## Ti₃GaC (Pm3̄m)
BEEF-vdW results
theoretical bandgap: 0.00 eV

## CaPbWO₆ (P312)
PET-MAD-S 1.6 (machine-learned potential) results
frequency of the lowest Γ-point optical mode (negative values denote imaginary frequencies): -25.64 cm^-1

## ZrAg₂In (F4̄3m)
r²SCAN results
theoretical bandgap: 0.00 eV

## AcHgO₆I (P312)
GGA-PBEsol results
formation energy per atom: -1.32 eV per atom

## CoPt7 (I4/mmm)
r²SCAN results
magnetic moment: 0.49 μ_B/atom

## MnFeNiGa (F4̄3m), 2.5 GPa
HSE06 results
remark: doubtful: the run may have ended in a false, metastable or unconverged electronic or spin state
magnetic moment: 1.75 μ_B/atom
expt.: MnFeNiGa (F-43m) at ambient pressure: saturation moment per atom = 0.8625 μB (5 K, SQUID magnetometry)

## Pb₄Te₂BrCl₃ (Cm)
LDA results
remark: doubtful: it includes the strain energy of another functional's geometry
formation energy per atom: -0.84 eV per atom

## Li₃NbS₃Te (R3m), -2% (0001) biaxial strain
LDA+SOC results
theoretical lowest direct band-gap energy E_dir: 2.206 eV